r2SCAN+D3(BJ) predicts that a 2D form of PdSe₄Sn (P2/m, no. 10) (1-layer) has a calculated smallest direct gap of 0.887 eV.
r2SCAN meta-GGA predicts that AlGa₂N₃(100) (Cmc2₁, no. 36) (14.2 Å thick layer) has a calculated smallest direct gap of 2.772 eV. In the lab, AlGa2N3 (alloy, P63mc) shows a band gap of 4.09 eV (film, photoluminescence peak).
HISS predicts that the (001) surface of Cu2HfSSe2 (C2/m) (19.9 Å film) has a calculated smallest direct gap of 1.768 eV.
HISS predicts that Ga₂In₃P₃Sb₂(010) (Cm, no. 8) (4.2 Å thick layer) has a calculated smallest direct gap of 2.522 eV.
HSE06 hybrid DFT predicts that BiCdCl₆K(11-20) (P312, no. 149) (3.5 Å thick layer) has a calculated smallest direct gap of 3.956 eV.
HSE06 hybrid DFT predicts that Ba₂H₂Se(10-11) (P-3m1, no. 164) (17.3 Å thick layer) has a calculated smallest direct gap of 2.746 eV.
HSE06 hybrid DFT predicts that GaLaO₄Sr (I4mm, no. 107) has a calculated smallest direct gap of 5.064 eV.
GGA-PBEsol predicts that Li₂MgN₂Zn(11-20) (R3m, no. 160) (3.5 Å thick layer) has a calculated smallest direct gap of 0.772 eV.
r2SCAN meta-GGA gives CsLiI2 (P4/nmm) a calculated smallest direct gap of 4.628 eV.
HISS gives a 2D form of Ga₂In₂Se₅Te (Cm, no. 8) (1-layer) a calculated smallest direct gap of 1.463 eV.
SCAN+rVV10 gives a sheet of Sc2Se3 (P-3m1) (3 layers) a calculated smallest direct gap of 2.240 eV. In the lab, bulk Sc2Se3 (Fddd) shows a band gap of 2.13 eV.
HSE06 hybrid DFT gives AlBiCa₂O₆ (P2₁/c, no. 14) a calculated smallest direct gap of 3.508 eV.
r2SCAN+rVV10 predicts that the (100) surface of ZrS2 (P21/m) (9.6 Å film) has a calculated smallest direct gap of 1.431 eV.
r2SCAN meta-GGA gives O₄WZn(001) (P2₁/c, no. 14) (10.3 Å thick layer) a calculated smallest direct gap of 2.704 eV.
GGA-PBEsol gives Cl₃HgTl(100) (Pnma, no. 62) (9.1 Å thick layer) a calculated smallest direct gap of 2.725 eV. Measurements on bulk Cl3HgTl (Pnma) find a band gap of 2.74 eV (single crystal, 292 K, optical absorption edge).
GGA-PBEsol gives the (100) surface of Cd2SnSiAs4 (I-4) (9.0 Å film) a calculated smallest direct gap of 0.566 eV.